crystal	space group	case	measured	method	remark	mean atomic volume [A^3/atom]
RuPdGeSi	P2$_1$	-	-	PBEsol	-	13.8
NiAs-type PtSb	P6$_3$/mmc	-2% (0001) biaxial strain	unstrained PtSb (P63/mmc): volume 20.10 Å³/atom (diffraction)	r²SCAN	-	20.5
TiSn3Se8	P-3m1	+2% uniaxial strain along [1-100]	-	PBE+D3(BJ)	-	24.6
Si$_2$CGe	P3m1	under 4 GPa	-	PET-MAD-S 1.6 (machine-learned potential)	-	14.6
Ni$_3$Sn$_4$	C2/m	-	volume 17.86 Å³/atom (diffraction)	PBE	-	18.3
GaB$_5$N$_6$	P$\bar{6}$2m	-	-	rev-vdW-DF2	-	9.6
H$_2$Sb$_2$HfO$_6$	P$\bar{3}$m1	-	-	CHGNet 0.3.0+D3(BJ) (machine-learned potential)	doubtful: it relaxed to a cell whose proportions differ from the given one's by over 8%	13.9
InGa$_2$Al$_3$As$_6$	Cm	-	-	SevenNet-l3i5 (machine-learned potential)	-	24.7
Cd$_2$OS	P3m1	-	-	PBEsol	-	20.3
MoPtS$_4$	P$\bar{3}$m1	-	-	PBE+D3(BJ)	-	17.5
zinc-blende AlAs	F$\bar{4}$3m	-	volume 22.67 Å³/atom (diffraction)	GFN1-xTB (tight binding)	-	21.7
NiAs-type TiAs	-	-	-	PBE	-	17.8
LiAlGe	F$\bar{4}$3m	-	volume 17.81 Å³/atom (293 K, diffraction)	LDA	-	17.3
YSc4In2N7	R3m	-2% biaxial strain in the (11-20) plane	-	PET-OMAD-S (machine-learned potential)	-	11.6
GaAlO$_3$	Cm	-1.5% (001) biaxial strain	-	PET-OMAD-S (machine-learned potential)	-	9.8
ordered Zn$_{0.5}$Cd$_{0.5}$O	Cm	-2% (010) biaxial strain	-	PET-OMAD-S (machine-learned potential)	-	13.6
alpha-Ge$_3$N$_4$	-	-2% (0001) biaxial strain	-	r²SCAN	-	12.1
GaSnAs$_2$	R$\bar{3}$m	under 7.5 GPa	-	SevenNet-l3i5 (machine-learned potential)	-	19.8
AlN	Fm$\bar{3}$m	+2% (111) biaxial strain	unstrained AlN (P63mc): volume 10.43 Å³/atom (diffraction)	r²SCAN	-	8.5
TiTa$_4$NbC$_6$	P3m1	uniaxial strain ε = +2.4% along [0001]	-	PBEsol	-	10.9
Fe$_2$CoNiB$_4$	Pm	+2% (001) biaxial strain	-	PET-OMat-S (machine-learned potential)	-	8.0
TiSi2GeO8	P-1	at 8 GPa	-	PBEsol	-	8.6
PbCdTe$_2$	I4/mcm	-	-	PBE	-	30.8
EuNi$_2$Cu$_3$Cd	Pnma	-	-	PBE+U	-	15.9